DFT results

Within PBEsol, ZnSe (R3m) (+0.5% biaxial strain in the (0001) plane) is found to have a lattice parameter along the a axis of 4.004 Å, a c lattice constant of 58.49 Å, a theoretical density of 5.311 g/cm^3, a mean nearest-neighbour (NN) spacing of 2.444 Å, a shortest Se nearest-neighbour distance of 2.441 Å and a d_max from Se to its first coordination shell of 2.449 Å. Measurements on unstrained ZnSe (F-43m) find a density of 5.27 g/cm³ (Irtran 4). Within PBEsol, ordered Hf0.2Zr0.8O2 (I4/mmm, No. 139) ((001)-plane biaxial strain: -0.75%) is found to have a lattice parameter along the a axis of 3.549 Å, a c lattice constant of 25.37 Å, a theoretical density of 7.310 g/cm^3, a mean nearest-neighbour (NN) spacing of 2.179 Å, a shortest O nearest-neighbour distance of 2.172 Å and a d_max from O to its first coordination shell of 2.185 Å. Within PBE+D3(BJ), ordered GaSe0.125S0.875 (P3m1, No. 156) (at 0.5 gigapascals) is found to have a lattice parameter along the a axis of 3.600 Å, a c lattice constant of 30.65 Å, a theoretical density of 4.156 g/cm^3, a mean nearest-neighbour (NN) spacing of 2.353 Å, a shortest Ga nearest-neighbour distance of 2.342 Å and a d_max from Ga to its first coordination shell of 2.443 Å. ordered Sc0.5In0.5N (P3m1, No. 156) was studied in PBEsol, where its lattice parameter along the a axis equals 3.536 Å, its c lattice constant equals 5.460 Å, its theoretical density equals 5.274 g/cm^3, its mean nearest-neighbour (NN) spacing equals 2.111 Å, its shortest N nearest-neighbour distance equals 2.094 Å and its d_max from N to its first coordination shell equals 2.179 Å. Within PBE+D3(BJ), Hf5S6Se4 (P3m1) (+2% biaxial strain in the (0001) plane) is found to have a lattice parameter along the a axis of 3.723 Å, a c lattice constant of 29.14 Å, a theoretical density of 6.650 g/cm^3, a mean nearest-neighbour (NN) spacing of 2.599 Å, a shortest S nearest-neighbour distance of 2.552 Å and a d_max from S to its first coordination shell of 2.567 Å. Ti3GeO8 (Cm, No. 8) ((100)-plane biaxial strain: -1.5%) was studied in PBEsol, where its lattice parameter along the a axis equals 10.51 Å, its unit cell dimension b equals 3.688 Å, its c lattice constant equals 7.357 Å, its theoretical density equals 4.287 g/cm^3, its mean nearest-neighbour (NN) spacing equals 1.892 Å and its shortest Ti nearest-neighbour distance equals 1.893 Å. Co2Pd3Ni3Ge8 (Pm, No. 6) ((100)-plane biaxial strain: +0.8%) was studied in PBE, where its lattice parameter along the a axis equals 5.542 Å, its unit cell dimension b equals 3.479 Å, its c lattice constant equals 12.28 Å, its theoretical density equals 8.379 g/cm^3, its mean nearest-neighbour (NN) spacing equals 2.409 Å and its shortest Co nearest-neighbour distance equals 2.390 Å. Within LDA, ZrS (P4/nmm, No. 129) ((001)-plane biaxial strain: -0.75%) is found to have a lattice parameter along the a axis of 3.533 Å, a c lattice constant of 5.397 Å, a theoretical density of 6.078 g/cm^3, a mean nearest-neighbour (NN) spacing of 2.567 Å, a shortest Zr nearest-neighbour distance of 2.567 Å and a d_max from Zr to its first coordination shell of 2.752 Å. As measured, unstrained ZrS (P4/nmm) has a = 3.55, c = 6.31 Å (diffraction). orthorhombic WP2 (uniaxial strain ε = +2% along [010]) was studied in PBE, where its lattice parameter along the a axis equals 3.175 Å, its unit cell dimension b equals 11.44 Å, its c lattice constant equals 4.976 Å, its theoretical density equals 9.034 g/cm^3, its mean nearest-neighbour (NN) spacing equals 2.287 Å and its shortest P nearest-neighbour distance equals 2.178 Å. Measurements on WP2 (Cmc21) find a = 3.168, b = 11.165, c = 4.975 Å (295 K, X-ray diffraction, on the paper's own axes). Measurements on unstrained WP2 (MoP2 type, Cmc21) find a density of 9.17 g/cm³. YHf2Zr (P-6m2) (at 1.5 GPa) was studied in PBEsol, where its lattice parameter along the a axis equals 3.223 Å, its c lattice constant equals 10.28 Å, its theoretical density equals 9.639 g/cm^3, its mean nearest-neighbour (NN) spacing equals 3.114 Å, its shortest Y nearest-neighbour distance equals 3.223 Å and its d_max from Y to its first coordination shell equals 3.271 Å. Within PBE, Ti2IrPtSi4 (Pm, No. 6) (uniaxial strain ε = +1% along [010]) is found to have a lattice parameter along the a axis of 4.666 Å, a unit cell dimension b of 3.888 Å, a c lattice constant of 6.480 Å, a theoretical density of 8.412 g/cm^3, a mean nearest-neighbour (NN) spacing of 2.407 Å and a shortest Ti nearest-neighbour distance of 2.381 Å. Within PBE, TbN (Fm-3m) is found to have a lattice parameter along the a axis of 4.908 Å, a theoretical density of 9.714 g/cm^3, a mean nearest-neighbour (NN) spacing of 2.454 Å, a shortest Tb nearest-neighbour distance of 2.454 Å and a d_max from Tb to its first coordination shell of 2.454 Å. In the lab, it shows a = 4.934 Å (NaCl type) and a density of 9.57 g/cm³ (cubic, theoretical (fully dense) density). ordered W0.5Mo0.5 (Ama2, No. 40) was studied in PBEsol, where its lattice parameter along the a axis equals 5.000 Å, its unit cell dimension b equals 7.101 Å, its c lattice constant equals 7.103 Å, its theoretical density equals 14.74 g/cm^3, its mean nearest-neighbour (NN) spacing equals 2.579 Å and its shortest Mo nearest-neighbour distance equals 2.500 Å. CdFeNi4O8 (F-43m, No. 216) was studied in PBE+U, where its lattice parameter along the a axis equals 8.511 Å. ordered In0.25Ga0.75Se (P3m1, No. 156) ((0001)-plane biaxial strain: +1%) was studied in PBE+D3(BJ), where its lattice parameter along the a axis equals 3.875 Å, its c lattice constant equals 15.96 Å, its theoretical density equals 5.122 g/cm^3, its mean nearest-neighbour (NN) spacing equals 2.524 Å, its shortest Ga nearest-neighbour distance equals 2.455 Å and its d_max from Ga to its first coordination shell equals 2.615 Å. Within PBEsol, YGdO3 (P3m1, No. 156) (uniaxial strain ε = -2% along [1-100]) is found to have a lattice parameter along the a axis of 3.630 Å, a c lattice constant of 5.836 Å, a theoretical density of 7.216 g/cm^3, a mean nearest-neighbour (NN) spacing of 2.257 Å, a shortest Gd nearest-neighbour distance of 2.213 Å and a d_max from Gd to its first coordination shell of 2.595 Å.